Compound; Space group; Theory; Remark; Result; measured
rhombohedral NaGd2F7; R-3m; r2SCAN meta-GGA; -; "electrons per atom (filled shells, Gd 5d) 0.9; band centre from the valence band top (filled shells, Gd 5d) -2.70 eV; electrons per atom (filled shells, Gd 4f) 7.1; band centre from the valence band top (filled shells, Gd 4f) -1.06 eV; electrons per atom (filled shells, F 2p) 5.6; band centre from the valence band top (filled shells, F 2p) -1.80 eV"; -
tetragonal CaCu12; I4/mmm; r2SCAN meta-GGA; -; "width of hyperbolic range 0.00 eV; mean interband ε2 from 800 to 2500 nm 42"; -
hexagonal Hf3Cu4Ge2; P-62m; r2SCAN meta-GGA; metallic, and in good metals electrons carry most of the heat; "electronic thermal conductivity by Wiedemann Franz at 300 K 12 W/(m K); bulk over shear modulus 1.89; longitudinal sound speed 4.85 km/s; transverse sound speed 2.70 km/s; mean sound speed 3.01 km/s; Debye temperature 360 K; minimum lattice thermal conductivity 0.92 W/(m K)"; -
SrZrO3; R-3; r2SCAN meta-GGA; -; calculated least direct gap 5.41 eV; -
monoclinic Hf4CoAuP2; Pm; r2SCAN meta-GGA; -; "electrons per atom (filled shells, P 3p) 3.8; band centre from the Fermi level (filled shells, P 3p) -4.53 eV"; -
tetragonal MnNi5Ge; P4/mmm; r2SCAN meta-GGA; -; "site moments (Mn) 3.58 μB; site moments (Ge) -0.05 μB"; -
orthorhombic CaZn2Ga; Amm2; r2SCAN meta-GGA; -; "electrons per atom (filled shells, Zn 3d) 10; band centre from the Fermi level (filled shells, Zn 3d) -7.40 eV; electrons per atom (filled shells, Ga 4s) 1.5; band centre from the Fermi level (filled shells, Ga 4s) -6.22 eV; electrons per atom (filled shells, Ga 4p) 3.2; band centre from the Fermi level (filled shells, Ga 4p) -2.54 eV"; -
δ-Tm2S3; P21/m; r2SCAN meta-GGA; -; volume 22.8 Å³ per atom; Tm2S3 (R-3c): volume 24.11 Å³/atom (diffraction)
monoclinic Rb2SnF8; C2/m; r2SCAN meta-GGA; -; "calculated least direct gap 3.94 eV; calculated band gap with spin-orbit coupling 3.94 eV"; -
monoclinic CuHgMn2O6; C2/m; r²SCAN+U; -; "electron mass (along b) 0.75 m_e; electron mass (at 7° from the normal to the bc plane) 2.2 m_e; electron mass (at 7° from c) 9.4 m_e"; -
La2SnAs4; P-4m2; r²SCAN+rVV10; -; "nearest neighbours (Sn–As) 2.82 Å; nearest neighbours (As–As) 2.86 Å; nearest neighbours (La–As) 3.11 Å"; -
orthorhombic CsK2GaBi2; Ibam; r²SCAN+rVV10; -; "field gradient Vzz (Bi) -52.3 ×10²¹ V/m²; field gradient's asymmetry (Bi) 0.61; quadrupole coupling size (Bi) 533 MHz; highest NQR line (Bi) 86.2 MHz"; -
MgZr3Cu4; I4/mmm; r2SCAN meta-GGA; -; "unscreened plasma energy of free electrons 3.28 eV; lowest plasmon 13.80 eV; sunlight absorbed by an opaque piece 44 %; daylight through a 10 nm film 33 %; width of hyperbolic range 0.00 eV; mean interband ε2 from 800 to 2500 nm 38"; -
C12H10Cl3N2Sb; P-1; r²SCAN+rVV10; -; "electron density of states mass 4.2 m_e; effective density of conduction states at 300 K 2.1e+20 per cm³; distance to the next conduction band 0.19 eV; hole mass 8.0 m_e; hole density of states mass 8.6 m_e; effective density of valence states at 300 K 6.3e+20 per cm³"; -
monoclinic SrAuSi2; P2_1/m; r2SCAN meta-GGA; -; "states at the Fermi level per eV per atom of its element (Sr 4d) 0.28; states at the Fermi level per eV per atom of its element (Au 5d) 0.069; states at the Fermi level per eV per atom of its element (Si 3p) 0.22"; -
SrLa2Au3; Cmmm; r2SCAN meta-GGA; -; "elastic constant (C11) 88.7 GPa; elastic constant (C12) 53.5 GPa; elastic constant (C13) 48.5 GPa; elastic constant (C22) 84.3 GPa; elastic constant (C23) 41.1 GPa; elastic constant (C33) 88.9 GPa"; -
tetragonal Ce3SiN5; I4/mcm; r2SCAN meta-GGA; -; states at the Fermi level 0.44 per eV per atom; -
tetragonal RbAmSe4; P4/nbm; r²SCAN+rVV10; -; spin polarisation of current 15 %; -
orthorhombic LaSc2O4; Cmcm; r2SCAN meta-GGA; -; "interband ε2 (3 eV) 0.60; interband ε2 (5 eV) 0.34"; -
orthorhombic BiOF; Pnma; r2SCAN meta-GGA; -; "electrons per atom (filled shells, F 2p) 5.6; band centre from the valence band top (filled shells, F 2p) -3.47 eV"; -
orthorhombic Nb2Rh3Pd3; Pmmm; r2SCAN meta-GGA; -; "field gradient Vzz (Nb) 0.49 ×10²¹ V/m²; field gradient's asymmetry (Nb) 0.78; quadrupole coupling size (Nb) 3.79 MHz; highest NQR line (Nb) 0.599 MHz"; -
monoclinic Sb2OF8; C2/m; r²SCAN+rVV10; elastically unstable; "elastic constant (C11) 86.3 GPa; elastic constant (C12) 83.7 GPa; elastic constant (C13) 6.4 GPa; elastic constant (C22) 202 GPa; elastic constant (C23) -1.1 GPa; elastic constant (C33) 10.4 GPa"; -
tetragonal ordered Hf0.8Zr0.2Zn; P4/mmm; r2SCAN meta-GGA; -; "states at the Fermi level per eV per atom of its element (Hf 5d) 0.33; states at the Fermi level per eV per atom of its element (Zr 4d) 0.33; states at the Fermi level per eV per atom of its element (Zn 3d) 0.006"; -
monoclinic Ca2Ir2ZnSn3; Cm; r2SCAN meta-GGA; -; "elastic constant (C44) 68.9 GPa; elastic constant (C55) 39.8 GPa; elastic constant (C66) 31.8 GPa; elastic constant (C15) -1.5 GPa; elastic constant (C25) -1.6 GPa; elastic constant (C35) -5.3 GPa"; -
monoclinic Cs2Mo5O16; C2/c; r2SCAN meta-GGA; -; "field gradient Vzz (Cs) 6.81 ×10²¹ V/m²; field gradient's asymmetry (Cs) 0.39; quadrupole coupling size (Cs) 0.565 MHz; highest NQR line (Cs) 0.119 MHz"; -
Zr6WIr5; Immm; r2SCAN meta-GGA; -; "interband ε2 (3 eV) 18; interband ε2 (5 eV) 13"; -
tetragonal LaPd4As2; P4_2/mnm; r2SCAN meta-GGA; -; "interband ε2 (0.5 eV) 46; interband ε2 (0.75 eV) 35; interband ε2 (1 eV) 34; interband ε2 (1.25 eV) 27; interband ε2 (1.5 eV) 19; interband ε2 (2 eV) 16"; -
monoclinic NaAu(SO4)2; P2_1/c; r2SCAN meta-GGA; -; distance to the next valence band 0.00 eV; -
Ba3AgIn2; Cmmm; r2SCAN meta-GGA; -; density 5.65 g/cm³; -
monoclinic C6H8N4O6S2; C2/c; r²SCAN + spin-orbit coupling; -; r2SCAN gap with the coupling 3.98 eV; -
tetragonal ZrCu2Al2; I4/mmm; r2SCAN meta-GGA; -; "colour CIELAB (L*) 78; colour CIELAB (a*) 2; colour CIELAB (b*) 4; colour CIELAB (C*) 4"; -
monoclinic NiRhSe4; P2/m; r²SCAN+rVV10; -; "unscreened plasma energy of free electrons 3.61 eV; least unscreened plasma energy over polarisations 2.71 eV; lowest plasmon 21.40 eV; plasmonic quality −ε1/ε2 at 633 nm 0.13; sunlight absorbed by an opaque piece 42 %; daylight through a 10 nm film 24 %"; -